Q: What does HSE06 hybrid DFT give for YCuSTe (space group P2_1/c)?
A: The effective mass of electrons is 0.49 m_0.

Q: What does GGA-PBEsol give for CaRuO4 (space group I4_1/amd) (remark: doubtful)?
A: The effective mass of electrons is 2.85 m_0.

Q: What does DFT-LDA give for C3H9ClSn (space group P2_1/m)?
A: The effective mass of electrons is 0.66 m_0.

Task: estimate the r2SCAN meta-GGA result for Pb3Hg4STe6 (space group R3m) (remark: doubtful: the gap is so narrow that the bands may be inverted).
Answer: effective mass of electrons 0.09 m_0

Q: What does TASK give for α-UH2O4 (remark: doubtful)?
A: The effective mass of electrons is 4.51 m_0.

Q: What does HSE06 hybrid DFT give for CaZrIrAl (space group F-43m) (remark: doubtful)?
A: The effective mass of electrons is 0.32 m_0.

Q: What does GGA-PBEsol give for tetragonal zircon BiVO4?
A: The effective mass of electrons is 1.23 m_0.

Task: estimate the r2SCAN+D3(BJ) result for C6H2F4O2 (space group P21/c) (+3% biaxial strain in the (010) plane, other dimensions held).
Answer: effective mass of electrons 0.63 m_0

Task: estimate the r2SCAN meta-GGA result for ZnPb3O4 (space group Amm2).
Answer: effective mass of electrons 0.48 m_0

Q: What does r2SCAN meta-GGA give for SnSiO3 (space group R3m)?
A: The effective mass of electrons is 0.32 m_0.

Task: estimate the GGA-PBEsol result for Bi3SbO2S4 (space group Cm) (at 3 GPa).
Answer: effective mass of electrons 0.23 m_0

Q: What does mBJ give for RbKCuP (space group P2_1/m)?
A: The effective mass of electrons is 0.50 m_0.

Task: estimate the TASK result for Pb2MgZnSe4 (space group Pm).
Answer: effective mass of electrons 0.66 m_0

Q: What does LMBJ give for Cd3HgS2Te2 (space group Pm)?
A: The effective mass of electrons is 0.15 m_0.

Task: estimate the r2SCAN meta-GGA result for PbZn3SeTe3 (space group Amm2).
Answer: effective mass of electrons 0.23 m_0

Q: What does WC give for TlNiAlF6 (space group P312) ((0001)-plane biaxial strain: +1.2%)?
A: The effective mass of electrons is 5.44 m_0.

Q: What does MS2 give for Y4Hf3Zr3O18 (space group Cm) (at p = 5 GPa) (remark: doubtful)?
A: The effective mass of electrons is 0.90 m_0.

Q: What does r2SCAN meta-GGA give for MgHg2Zn3Te6 (space group Pmm2) (at 3 GPa)?
A: The effective mass of electrons is 0.10 m_0.

Q: What does HSE06 hybrid DFT give for MgAlInHfO6 (space group R3)?
A: The effective mass of electrons is 0.40 m_0.

Q: What does GGA-PBEsol give for ZnWO4 (space group P2/c) (at p = 10 GPa)?
A: The effective mass of electrons is 1.39 m_0.

Task: estimate the WC result for KSnAs (space group P6_3mc) ((10-10)-plane biaxial strain: +2%).
Answer: effective mass of electrons 0.10 m_0

Task: estimate the PBEsol+D3(BJ) result for C6HF2N3O6 (space group C2) (at p = 1.5 GPa) (remark: doubtful).
Answer: effective mass of electrons 4.73 m_0

Task: estimate the vdW-DF result for HgZn6Se7 (space group R3m).
Answer: effective mass of electrons 0.09 m_0

Task: estimate the HSE06+D3(BJ) result for C16H6S6 (space group C2/c) (at 2 GPa).
Answer: effective mass of electrons 2.28 m_0

Q: What does r2SCAN meta-GGA give for Ba4SnGe3O12 (space group P1) ((001)-plane biaxial strain: +1%)?
A: The effective mass of electrons is 0.54 m_0.

Q: What does HSE06 hybrid DFT give for KSbF4 (space group C2)?
A: The effective mass of electrons is 1.44 m_0.

Q: What does DFT-LDA give for Rb2MoOCl5 (space group I4mm) ((110)-plane biaxial strain: +1%) (remark: doubtful: the gap is so narrow that the bands may be inverted)?
A: The effective mass of electrons is 1.65 m_0.

Task: estimate the GGA-PBEsol result for Bi2O2Se (space group Immm) (lattice parameters set to Bi2O2S values).
Answer: effective mass of electrons 0.16 m_0
Experimentally, unstrained Bi2O2Se (tetragonal anti-ThCr2Si2 type, I4/mmm) has an electron mass of 0.17 m_e (single crystal, in the basal plane, Shubnikov-de Haas).

Task: estimate the r2SCAN+D3(BJ)-ATM result for C6H4Br2O2S (space group Pc) ((001)-plane biaxial strain: +2%).
Answer: effective mass of electrons 0.99 m_0

Q: What does r2SCAN meta-GGA give for LiMgFeO3 (space group Imm2)?
A: The effective mass of electrons is 3.25 m_0.

Task: estimate the HSE06 hybrid DFT result for GdY3Ga4O12 (space group Pm).
Answer: effective mass of electrons 0.44 m_0

Q: What does GGA-PBEsol give for fergusonite LuNbO4 (space group C2/c) (remark: doubtful)?
A: The effective mass of electrons is 1.54 m_0.